According to GGA-PBEsol, SrBi₂SnO₆ (space group R3) (-1.6% (101̄0) biaxial strain) has a volume per atom of 15.3 Å^3/atom.
According to r²SCAN, Ni₂CuSn₂ (space group P3m1) has a volume per atom of 15.7 Å^3/atom.
According to MACE-MPA-0 (machine-learned potential), NbMoSi₂C₄ (space group P3m1) has a volume per atom of 12.2 Å^3/atom.
According to GFN1-xTB (tight binding), Pb5SnZnSe7 (space group R3m) (+2% uniaxial strain along [0001]) (remark: doubtful: the cells may differ in a second way, such as a distortion that only some of them made, so their differences needn't come from the stated change) has a volume per atom of 25.0 Å^3/atom.
At the GAM level, MgZnV₂O₆ (space group Amm2) (parallel spins) shows a volume per atom of 14.5 Å^3/atom.
At the PET-OMat-S (machine-learned potential) level, MgLa2SiO6 (space group R-3) (-1.2% biaxial strain in the (0001) plane) shows a volume per atom of 11.1 Å^3/atom.
According to HSE, BeMg₃S₂Se₂ (space group R3m) (-0.75% (101̄0) biaxial strain) has a volume per atom of 22.0 Å^3/atom.
According to rev-vdW-DF2, LuHBrI (space group P-3m1) (P-3m1 order with 10% unlike pairs) has a volume per atom of 23.0 Å^3/atom.
Experimentally, NbN (P-6m2) has a volume of 10.44 Å³/atom (diffraction). According to GGA-PBEsol, WC-type NbN (space group P-6m2) has a volume per atom of 10.6 Å^3/atom.
According to r²SCAN, Cr₈Al (space group C2/m) has a volume per atom of 11.5 Å^3/atom.
According to r²SCAN+rVV10, Al₂B₃N₃P₂ (space group R3m) has a volume per atom of 10.2 Å^3/atom.
According to PET-MAD-S 1.6 (machine-learned potential), Ga₄B₃P₇ (space group Imm2) has a volume per atom of 16.1 Å^3/atom.